Benchmark for C6H16ClN (P31c)

### Volume
| source | value | notes |
|---|---|---|
| rVV10 | 8.296 Å³/atom | calculated |
| CHGNet 0.3.0+D3(BJ) (machine-learned potential) | 7.912 Å³/atom | calculated |
| r2SCAN+D3(BJ) | 8.31 Å³/atom | calculated |
| r2SCAN+rVV10 | 8.27 Å³/atom | calculated |
| experiment | 8.60 Å³/atom | 120 K, diffraction |

### Lattice constant a
| source | value | notes |
|---|---|---|
| r2SCAN+D3(BJ) | 8.161 Å | calculated |
| experiment | 8.254 Å | 120 K, diffraction |